Simulation summary

We ran DFT (PBE) on Gd2ZnIn (Fm-3m) and found that its largest local moment is 7.14 Bohr magnetons, its volume magnetization μ_0M is 1.68 T, its abs((N_↑ − N_↓)/(N_↑ + N_↓)) at E_F is 13 % and its energy of the lowest non-ferromagnetic order relative to the ferromagnetic state is 19 meV per magnetic atom.
When NaEuPO4 (P1) is calculated with DFT (r2SCAN) (remark: the magnetic order is undecided), the largest local moment is 6.83 Bohr magnetons, the volume magnetization μ_0M is 0.91 T and the energy of the lowest non-ferromagnetic order relative to the ferromagnetic state is 1 meV per magnetic atom.
When V3AsCl3 (R-3m) is calculated with DFT (r2SCAN), the largest local moment is 2.50 Bohr magnetons, the volume magnetization μ_0M is 0.00 T and the energy of the lowest non-ferromagnetic order relative to the ferromagnetic state is -104.8 meV per magnetic atom.
We ran DFT (r2SCAN) on Cr2Ru2C (P6_3/mmc) and found that its largest local moment is 1.00 Bohr magnetons, its volume magnetization μ_0M is 0.00 T, its abs((N_↑ − N_↓)/(N_↑ + N_↓)) at E_F is 0.0 % and its energy of the lowest non-ferromagnetic order relative to the ferromagnetic state is -11 meV per magnetic atom.
When CuMn3Ge4O12 (Immm) is calculated with DFT (r2SCAN), the largest local moment is 4.23 Bohr magnetons and the volume magnetization μ_0M is 0.24 T.
We ran DFT (r2SCAN) on NaRuO3 (Fd-3m) and found that its largest local moment is 1.41 Bohr magnetons, its volume magnetization μ_0M is 0.00 T and its energy of the lowest non-ferromagnetic order relative to the ferromagnetic state is -115 meV per magnetic atom.
We ran DFT (r2SCAN) on Cr3O5 (C2/c) and found that its largest local moment is 2.22 Bohr magnetons, its volume magnetization μ_0M is 1.19 T, its abs((N_↑ − N_↓)/(N_↑ + N_↓)) at E_F is 100 % and its energy of the lowest non-ferromagnetic order relative to the ferromagnetic state is 51.1 meV per magnetic atom.
We ran DFT (r2SCAN) on CaIrO3-type NaOsO3 and found that its largest local moment is 1.17 Bohr magnetons, its volume magnetization μ_0M is 0.00 T and its energy of the lowest non-ferromagnetic order relative to the ferromagnetic state is -95 meV per magnetic atom. Experimentally, NaOsO3 (Pnma) has an ordered moment of 1 μB (for Os, by neutrons and x-rays).
When KCr2Si2O8 (Cm) is calculated with DFT (r2SCAN) (remark: the magnetic order is undecided), the largest local moment is 2.10 Bohr magnetons, the volume magnetization μ_0M is 0.45 T and the energy of the lowest non-ferromagnetic order relative to the ferromagnetic state is 0.1 meV per magnetic atom.
We ran DFT (r2SCAN) on YRu3Si2 (Imma) and found that its largest local moment is 0.39 Bohr magnetons, its volume magnetization μ_0M is 0.11 T, its abs((N_↑ − N_↓)/(N_↑ + N_↓)) at E_F is 26 % and its energy of the lowest non-ferromagnetic order relative to the ferromagnetic state is 2 meV per magnetic atom.
We ran DFT (r2SCAN) on Gd2ONF (P-3m1) and found that its largest local moment is 6.89 Bohr magnetons, its volume magnetization μ_0M is 0.00 T and its energy of the lowest non-ferromagnetic order relative to the ferromagnetic state is -3.7 meV per magnetic atom.
When Fe3GeN4 (Pmn2_1) is calculated with DFT (r2SCAN), the largest local moment is 3.30 Bohr magnetons and the volume magnetization μ_0M is 0.00 T.